With DFT (PBEsol), we obtain for intermetallic Ta₂ZnAl in Amm2 (+3% biaxial strain in the (001) plane, other dimensions held) a density of states within about 0.2 eV of the Fermi level of 0.499 states/eV per atom, a mean Fermi velocity of 3.779 10⁵ m/s, an energy relative to the unstrained cell of 35.67 meV/atom and a mean in-plane stress, positive in tension of 11.10 GPa.

Calculations on Ag3AuSe2 in R32 (-1% uniaxial strain along [11-20]) with DFT (PBEsol) yield a density of states within about 0.2 eV of the Fermi level of 0.066 states/eV per atom, an energy relative to the unstrained cell of 0.154 meV/atom and a uniaxial stress, positive in tension of -0.231 GPa.

With HSE06 hybrid DFT, we obtain for intermetallic Pt₄Au in R3̄m a density of states within about 0.2 eV of the Fermi level of 0.939 states/eV per atom.

Calculations on intermetallic TiCu₃In₄ in P4/mmm with r2SCAN meta-GGA yield a volume of 17.4 Å³ per atom.

With optB86b-vdW, we obtain for intermetallic ZnCuAg₄ in C2/m (remark: doubtful: it includes the strain energy of another functional's geometry) a formation energy of 0.02 eV per atom.

Calculations on intermetallic Ti₆PtPd in Pm3̄ with r2SCAN+SOC yield a calculated band gap of 0.00 eV.

Calculations on Zr₂CN in P3m1 with rev-vdW-DF2 yield a volume of 12.5 Å³ per atom.

Calculations on intermetallic Lu₃ScZn₂In₂ in I4mm with HSE06 hybrid DFT yield a calculated band gap of 0.00 eV.

With optB88-vdW, we obtain for intermetallic Pd₃Au in I4/mmm (at 8 GPa) (remark: without LO-TO splitting) a highest zone-center phonon of 219 cm⁻¹.

Calculations on Mn in R-3m (at 15 GPa) with DFT (PBEsol) yield a density of states within about 0.2 eV of the Fermi level of 1.311 states/eV per atom and a mean Fermi velocity of 3.114 10⁵ m/s.

Calculations on Ag2SnSTe2 in P3m1 with DFT (PBEsol) yield a formation energy of -0.12 eV per atom.

With SevenNet-l3i5 (machine-learned potential), we obtain for Cd2Hg2SeS2Te in Pm (+1% uniaxial strain along [010]) an energy relative to the unstrained cell of 0.319 meV/atom and a uniaxial stress, positive in tension of 0.342 GPa.

With r2SCAN meta-GGA, we obtain for In₄P₃As in P3m1 a formation energy of -0.37 eV per atom.

With GFN1-xTB (tight binding), we obtain for Sn3GeSi6 in R3m a volume of 24.8 Å³ per atom.

With DFT (PBEsol), we obtain for intermetallic Zr₂V₃Mn in R3̄m a calculated band gap of 0.00 eV.

Calculations on 1T-HfS₂ in P3̄m1 (at 1 GPa) with DFT-LDA yield a volume of 20.2 Å³ per atom.

Calculations on CdPb₄Te₂Se₃ in Cm with DFT (PBEsol) (remark: doubtful) yield a mean electronic relative permittivity of 22.35 and a long-wavelength refractive index (mean over directions) of 4.727.

Calculations on intermetallic Ni₂Pd₇ in Fmmm with MACE-MPA-0 (machine-learned potential) yield a bulk modulus of 159 GPa.

With PET-MAD-S 1.6 (machine-learned potential), we obtain for BaZnOSe in P3m1 a volume of 22.7 Å³ per atom.

Calculations on VNIBr₃ in P1̄ with DFT-LDA (remark: doubtful) yield a hole mass (harmonic mean over directions) of 1.579 m_e.

With DFT (PBEsol), we obtain for intermetallic Pd₄Ag₃ in I4/mmm (on the lattice of Au4Ag3) (remark: without LO-TO splitting) a highest zone-center phonon of 167 cm⁻¹.

Calculations on magnesium cadmium telluride (MgCd₃Te₄) in P3m1 with r2SCAN meta-GGA (remark: without LO-TO splitting) yield a highest zone-center phonon of 258 cm⁻¹.

Calculations on WC-type ZrTe with r2SCAN meta-GGA yield a lattice constant a of 3.807 Å, a lattice constant c of 3.869 Å, a density of 7.485 g/cm³, a mean distance to the nearest neighbour of 2.928 Å and a shortest distance from Zr to another atom of 2.928 Å. When it is measured, a = 3.764, c = 3.86 Å (295 K, powder X-ray diffraction).

With MS2, we obtain for SnGe₄C in I4̄m2 (+1.5% biaxial strain in the (001) plane, other dimensions held) (remark: doubtful: the average over energy may be far from the value at the Fermi level itself, and can even change the other way) a density of states within about 0.2 eV of the Fermi level of 0.182 states/eV per atom.

With r2SCAN meta-GGA, we obtain for intermetallic W₂IrCu in I4/mmm a resistivity times mean free path, ρλ (in the basal plane) of 6.558 10⁻¹⁶ Ω m² and a resistivity times mean free path, ρλ (along c) of 14.07 10⁻¹⁶ Ω m².

With optB88-vdW, we obtain for lead tin selenide (Pb₃SnSe₄) in R3̄m a formation energy of -0.57 eV per atom.

Calculations on Ge₃Si₅ in R3m with HSE06 hybrid DFT yield a volume of 21.1 Å³ per atom.

With PBEsol+SOC, we obtain for GaAlMn₂LaSi in P4mm a magnetic moment of 0.22 μB per atom.

With DFT (PBEsol), we obtain for V6WPt in I4/mmm a bulk modulus of 236 GPa.

Calculations on SrPd2In in P63/mmc (+1% uniaxial strain along [11-20]) with r2SCAN meta-GGA yield a density of states within about 0.2 eV of the Fermi level of 0.460 states/eV per atom, an energy relative to the unstrained cell of 0.407 meV/atom and a uniaxial stress, positive in tension of 0.745 GPa.

Calculations on intermetallic TiSn in P6₃/mmc with DFT (PBEsol) yield a volume of 21.4 Å³ per atom.

With r2SCAN meta-GGA, we obtain for intermetallic Ru₃RhSn₈ in P422 (+2% biaxial strain in the (100) plane) a volume of 20.1 Å³ per atom.